Task: estimate the PBE result for triclinic HfV₃Se₈ (#1).
Answer: atomic volume 21.4 Å³ per atom

Task: estimate the r2SCAN result for rhombohedral AlBN₂ (#160).
Answer: atomic volume 8.2 Å³ per atom

Q: What does revPBE+D3(BJ) give for η-AuSn₄ (#68)?
A: The atomic volume is 24.9 Å³ per atom.
Experiment gives AuSn4 (Aea2) a volume of 24.84 Å³/atom (diffraction).

Task: estimate the PBE result for ilmenite-type zinc metatitanate (+0.8% uniaxial strain along [11-20]).
Answer: lattice parameter along the a axis 5.118 angstrom, lattice parameter c 14.03 angstrom, density 5.018 g/cm3, average nearest-neighbor distance 1.917 angstrom, shortest Zn nearest-neighbour distance 2.039 angstrom and distance from zinc to the furthest atom in its first coordination sphere 2.287 angstrom
Experimentally, unstrained ZnTiO3 (R-3) has a density of 5.16 g/cm³. Experimentally, unstrained ZnTiO3 (ilmenite, R-3) has a = 5.08, c = 13.933 Å.

Task: estimate the PBE result for Na2CoRuO4 (C2/m) (+0.8% biaxial strain in the (100) plane).
Answer: density of states N(E) averaged over approximately EF ± 0.2 eV 0.603 states/eV per atom, spin polarisation near the Fermi level -74.11 %, maximum atom-resolved spin moment 2.571 Bohr magnetons, energy relative to the unstrained structure 1.061 meV atom⁻¹ and avg. in-plane stress (+ = tension) 1.741 GPa

Task: estimate the PBE+D2 result for rhombohedral MoSTe (#160) (at 4 GPa).
Answer: calculated band gap 0.20 eV

Task: estimate the PBEsol result for cubic perovskite calcium titanate (at 1.5 GPa).
Answer: calculated band gap 1.90 eV
When CaTiO3 (perovskite, Pnma) at ambient pressure is measured, the band gap is 3.5 eV (approximate).

Task: estimate the PBE result for tetragonal Mg₆ZnSn (#123).
Answer: atomic volume 21.6 Å³ per atom

Q: What does PBE give for monoclinic HfZr₅N₆ (#8) (remark: doubtful: it includes the strain energy of another functional's geometry)?
A: The E_form is -1.70 eV/atom.

Task: estimate the PBE result for monoclinic HfNb₅N₆ (#12).
Answer: atomic volume 11.0 Å³ per atom

Q: What does PBE give for hexagonal dimanganese phosphide (#189)?
A: The net magnetic moment μ is 1.12 μB per atom.

Task: estimate the PBE+U result for KFeSn3O8 (Cm).
Answer: atomic volume 13.8 Å³ per atom

Task: estimate the PBE result for monoclinic NiCuAl (#8) (+2.4% uniaxial strain along [001], other dimensions held).
Answer: average nearest-neighbor distance 2.497 angstrom, shortest Ni nearest-neighbour distance 2.457 angstrom and distance from nickel to the furthest atom in its first coordination sphere 2.730 angstrom

Q: What does PBEsol give for monoclinic PdRu₃Ge₂Si₂ (#6)?
A: The atomic volume is 14.1 Å³ per atom.

Q: What does MACE-MPA-0 (machine-learned potential) give for tetragonal TlYGe₂N₄ (#82)?
A: The E_form is -0.27 eV/atom.

Q: What does PET-OMat-S (machine-learned potential) give for monoclinic Cu₂BiS₃ (#14) (+0.75% uniaxial strain along [100])?
A: The atomic volume is 22.2 Å³ per atom.

Q: What does TPSS give for Fe3PdN (Pm-3m) (+1.5% biaxial strain in the (001) plane)?
A: The density of states N(E) averaged over approximately EF ± 0.2 eV is 0.759 states/eV per atom, the spin polarisation near the Fermi level is -66.81 % and the maximum atom-resolved spin moment is 2.645 Bohr magnetons.

Task: estimate the PBEsol result for rhombohedral ordered MnSe₀.₅Te₀.₅ (#160) (spins alternating (0001) planes).
Answer: atomic volume 25.5 Å³ per atom

Task: estimate the r2SCAN result for tetragonal Ba₃Ca₃InBiO₂ (#115).
Answer: E_form -1.58 eV/atom

Q: What does PBE give for orthorhombic cobalt monoboride (#62)?
A: The density is 7.487 g/cm3, the average nearest-neighbor distance is 1.961 angstrom, the lattice parameter along the a axis is 5.160 angstrom, the b-axis length is 3.061 angstrom, the lattice parameter c is 3.918 angstrom and the average distance from the Co site to its 7 nearest neighbors is 2.112 angstrom.
When it is measured, the density is 7.25 g/cm³ (orthorhombic) and a = 5.25, b = 3.042, c = 3.956 Å (powder X-ray diffraction, on the paper's own axes).

Q: What does LAK give for trigonal GaAl₂AsSb₂ (#156) (-1% biaxial strain in the (11-20) plane)?
A: The calculated band gap is 0.69 eV.

Task: estimate the PBEsol+D3(BJ) result for trigonal ordered GaTe₀.₂₅Se₀.₇₅ (#156) (at 4 GPa).
Answer: reciprocal of the direction-averaged inverse hole effective mass 0.144 m0

Q: What does PBEsol give for cubic barium hydride (#225)?
A: The atomic volume is 20.4 Å³ per atom.
As measured, BaH2 (Pnma) has a volume of 18.54 Å³/atom (diffraction).

Task: estimate the PBEsol result for SrPt2As2 (P4/nmm) (+3% biaxial strain in the (001) plane).
Answer: out-of-plane strain ε⊥ for the (001) orientation -3.649 %